Simulation summary

Calculations on Ag4WO4 (F-43m) with r²SCAN yield an average volume per atom of 19.8 Å³ per atom.
With r²SCANh, we obtain for Ac<sub>2</sub>ThN<sub>2</sub>H<sub>4</sub> (I-4m2, tetragonal) an average volume per atom of 16.8 Å³ per atom.
Calculations on suredaite (PbSnS<sub>3</sub>) with r²SCAN+rVV10 yield an average volume per atom of 23.5 Å³ per atom.
With HSEsol, we obtain for Hg<sub>3</sub>AsSe<sub>4</sub>Br (P6<sub>3</sub>mc, hexagonal) an average volume per atom of 27.3 Å³ per atom.
Calculations on Li<sub>3</sub>SrMnN<sub>3</sub> (R-3, rhombohedral) with r²SCAN yield an average volume per atom of 11.6 Å³ per atom. Experiment gives it a volume of 11.82 Å³/atom (diffraction).
With HSE, we obtain for Rb<sub>2</sub>As<sub>2</sub>Te (P2<sub>1</sub>, monoclinic) an average volume per atom of 37.7 Å³ per atom.
With optB86b-vdW, we obtain for TlBi<sub>2</sub>O<sub>4</sub>I (P4/mmm, tetragonal) an average volume per atom of 18.6 Å³ per atom.
With r²SCAN+rVV10, we obtain for CsSb (P2<sub>1</sub>2<sub>1</sub>2<sub>1</sub>, orthorhombic) an average volume per atom of 46.3 Å³ per atom. In experiments on it, the volume is 46.16 Å³/atom (diffraction).
Calculations on YCd<sub>2</sub> (P4/nmm, tetragonal) with r²SCAN yield an average volume per atom of 23.8 Å³ per atom. When YCd2 (P-3m1) is measured, the volume is 24.09 Å³/atom (diffraction).
Calculations on Li2BaGeS4 (I-42m) with r²SCAN+rVV10 yield an average volume per atom of 22.2 Å³ per atom.
Calculations on EuGe (P2<sub>1</sub>/c, monoclinic) with GGA-PBE yield an average volume per atom of 26.1 Å³ per atom.
Calculations on Li<sub>3</sub>MgOsO<sub>5</sub> (C2/c, monoclinic) with r²SCAN yield an average volume per atom of 8.9 Å³ per atom.
With r²SCAN, we obtain for RbGaO<sub>2</sub> (Cmce, orthorhombic) an average volume per atom of 17.5 Å³ per atom.
With r²SCAN, we obtain for CeLuNp<sub>2</sub>O<sub>6</sub> (P1, triclinic) an average volume per atom of 14.9 Å³ per atom.
Calculations on CsHgF (P4/nmm, tetragonal) with r²SCAN yield an average volume per atom of 29.5 Å³ per atom.
Calculations on BaPbBr4 (P2/c) with r²SCAN+rVV10 yield an average volume per atom of 36.3 Å³ per atom.
With GGA-PBE, we obtain for MnCo<sub>3</sub>C (Pm-3m, cubic) an average volume per atom of 10.5 Å³ per atom.
Calculations on Ge<sub>2</sub>SbAsTe<sub>5</sub> (P3m1, trigonal) with r²SCAN+D4 yield an average volume per atom of 28.7 Å³ per atom.
Calculations on Ce2Mn2Co15 (R-3m) with r²SCAN yield an average volume per atom of 13.0 Å³ per atom.
Calculations on Mn2FeCl7 (P-1) with r²SCAN+rVV10 yield an average volume per atom of 21.4 Å³ per atom.
Calculations on SnNbSe2 (P-6m2) with r²SCAN yield an average volume per atom of 23.8 Å³ per atom.
With r²SCAN+rVV10, we obtain for CuBe<sub>3</sub>S<sub>4</sub> (Pmm2, orthorhombic) an average volume per atom of 15.0 Å³ per atom.
Calculations on CoRh2Se4 (Fd-3m) with r²SCAN+rVV10 yield an average volume per atom of 19.4 Å³ per atom.
With r²SCAN+rVV10, we obtain for DyOCl (R-3m, rhombohedral) an average volume per atom of 19.0 Å³ per atom.
Calculations on LuAuSe<sub>2</sub> (R-3m, rhombohedral) with r²SCAN+rVV10 yield an average volume per atom of 28.0 Å³ per atom.
With GGA-PBE, we obtain for U<sub>2</sub>RhC<sub>2</sub> (I4/mmm, tetragonal) an average volume per atom of 15.0 Å³ per atom.
With r²SCAN, we obtain for Ba<sub>3</sub>ZnTiN<sub>4</sub> (P4/nmm, tetragonal) an average volume per atom of 19.3 Å³ per atom.
Calculations on BeZn2P2 (P42/nmc) with r²SCAN yield an average volume per atom of 16.5 Å³ per atom.
With GGA-PBE, we obtain for Sm<sub>3</sub>Ru (Pnma, orthorhombic) an average volume per atom of 28.4 Å³ per atom.
Calculations on YbLu2Te4 (C2/m) with r²SCAN+rVV10 yield an average volume per atom of 32.9 Å³ per atom.
With GGA-PBE, we obtain for EuOCl (Pmmn, orthorhombic) an average volume per atom of 25.7 Å³ per atom. Experimentally, EuOCl (P4/nmm) has a volume of 17.54 Å³/atom (diffraction).
With r²SCAN, we obtain for YbMg (Pm-3m, cubic) an average volume per atom of 28.7 Å³ per atom.